Computed values

A15 Nb$_{3}$Ga (-1.5% uniaxial strain along [001]) was studied in GGA-PBE, where its volume equals 17.2 Å³ per atom. Experiment gives unstrained Nb3Ga (Pm-3n) a volume of 17.21 Å³/atom (diffraction).
Within GGA-PBE, Tb$_{2}$BiO$_{2}$ (I4/mmm, No. 139) (+1.5% biaxial strain in the (100) plane) is found to have a volume of 21.4 Å³ per atom.
Within PET-OMat-S (machine-learned potential), TiO$_{2}$ (Pnma, No. 62) is found to have a volume of 17.1 Å³ per atom. In the lab, TiO2 (P42/mnm) shows a volume of 10.39 Å³/atom (diffraction).
Within GGA-PBEsol, VNbO$_{4}$ (Cmmm, No. 65) (+2% biaxial strain in the (001) plane) is found to have a volume of 11.0 Å³ per atom.
Within RPBE, CuAu-ordered Ga$_{0.5}$Al$_{0.5}$N (-2% biaxial strain in the (001) plane) is found to have a volume of 11.2 Å³ per atom.
NdIrAuSi$_{3}$ (P$\bar{6}$m2, No. 187) was studied in LAK, where its volume equals 17.7 Å³ per atom.
Within GGA-PBEsol, Sb2O3 (Pccn) is found to have a volume of 16.5 Å³ per atom. Experiment gives it a volume of 16.50 Å³/atom (diffraction).
Within PET-MAD-S 1.6 (machine-learned potential), LaScSi2O7 (C2) (-3% biaxial strain in the (001) plane) is found to have a volume of 12.4 Å³ per atom.
AuCd (P63/mmc) was studied in PBE+D3(BJ), where its volume equals 22.0 Å³ per atom. In the lab, AuCd (Pm-3m) shows a volume of 18.30 Å³/atom (diffraction).
Within GGA-PBEsol, LaPd$_{2}$Al$_{3}$ (P6/mmm, No. 191) is found to have a volume of 18.2 Å³ per atom. Experiment gives it a volume of 18.51 Å³/atom (diffraction).
Within GGA-PBE, ordered Sc$_{0.5}$Al$_{0.5}$N (P4/mmm, No. 123) is found to have a volume of 10.2 Å³ per atom.
Within SevenNet-l3i5 (machine-learned potential), ordered Hf$_{0.5}$Ti$_{0.5}$O$_{2}$ (P$\bar{4}$m2, No. 115) is found to have a volume of 10.7 Å³ per atom.
Ta$_{2}$Si$_{2}$CGe$_{3}$ (Cmm2, No. 35) was studied in PET-MAD-S 1.6 (machine-learned potential), where its volume equals 16.6 Å³ per atom.
Within rev-vdW-DF2, MgGeO$_{2}$ (P4/nmm, No. 129) is found to have a volume of 15.4 Å³ per atom.
MoCoGe (P$\bar{6}$2m, No. 189) was studied in GGA-PBEsol, where its volume equals 13.1 Å³ per atom.
ScBi$_{2}$FeO$_{6}$ (R3, No. 146) was studied in GGA-PBE, where its volume equals 13.7 Å³ per atom.
Within PBE+U, perovskite TmNiO$_{3}$ (Pnma, No. 62) is found to have a volume of 10.7 Å³ per atom. Experiment gives TmNiO3 (P21/c) a volume of 10.44 Å³/atom (diffraction).
antifluorite Li$_{2}$Te (+1.5% uniaxial strain along [001]) was studied in GGA-PBE, where its volume equals 23.2 Å³ per atom. Measurements on unstrained Li2Te (Fm-3m) find a volume of 22.93 Å³/atom (diffraction).
Within GGA-PBEsol, TiSi$_{2}$O$_{6}$ (C2, No. 5) (-0.8% uniaxial strain along [010]) is found to have a volume of 14.6 Å³ per atom.
zinc-blende GaAs (F$\bar{4}$3m, No. 216) was studied in GGA-PBE, where its volume equals 23.8 Å³ per atom. In the lab, it shows a volume of 22.59 Å³/atom (diffraction).
ordered In$_{0.25}$Ga$_{0.75}$Te (P3m1, No. 156) was studied in PET-MAD-S 1.6+D3(BJ) (machine-learned potential), where its volume equals 31.4 Å³ per atom.
Within GGA-PBEsol, 2H-ZnS (-3.6% uniaxial strain along [11-20]) is found to have a volume of 18.9 Å³ per atom. In experiments on unstrained ZnS (P63mc), the volume is 19.81 Å³/atom (diffraction).
Within GGA-PBEsol, Pt$_{2}$Pd$_{2}$GeSi$_{3}$ (Pm, No. 6) (-1% biaxial strain in the (001) plane) is found to have a volume of 14.9 Å³ per atom.
Within MACE-MPA-0 (machine-learned potential), ordered Ge$_{0.5}$Si$_{0.5}$O$_{2}$ (C2, No. 5) (C2 order with 38% unlike pairs) is found to have a volume of 16.5 Å³ per atom.
BaSrTi2O6 (Amm2) was studied in PET-OMAD-S+D3(BJ) (machine-learned potential), where its volume equals 11.9 Å³ per atom.
Within MACE-MPA-0 (machine-learned potential), W$_{2}$GeSiO$_{8}$ (P3m1, No. 156) is found to have a volume of 23.1 Å³ per atom.
Within SevenNet-0 (machine-learned potential), Ag$_{5}$Pb$_{2}$O$_{6}$ (P$\bar{3}$1m, No. 162) is found to have a volume of 16.0 Å³ per atom. When it is measured, the volume is 15.03 Å³/atom (diffraction).
Within PET-MAD-S 1.6 (machine-learned potential), PbHgTe$_{2}$ (R$\bar{3}$m, No. 166) is found to have a volume of 31.7 Å³ per atom.
Within GGA-PBEsol, Cs$_{3}$YI$_{3}$Br$_{3}$ (R3m, No. 160) (at 1 GPa) is found to have a volume of 46.1 Å³ per atom.
Within GGA-PBE, CuAu-I ordered In$_{0.5}$Ga$_{0.5}$As (P$\bar{4}$m2, No. 115) (+2% uniaxial strain along [110]) is found to have a volume of 27.0 Å³ per atom.
monoclinic CoSb$_{2}$ (+3% biaxial strain in the (001) plane) was studied in GGA-PBEsol, where its volume equals 20.4 Å³ per atom.
Hf3NbN4 (Pm-3m) was studied in PET-OMAD-S (machine-learned potential), where its volume equals 11.2 Å³ per atom.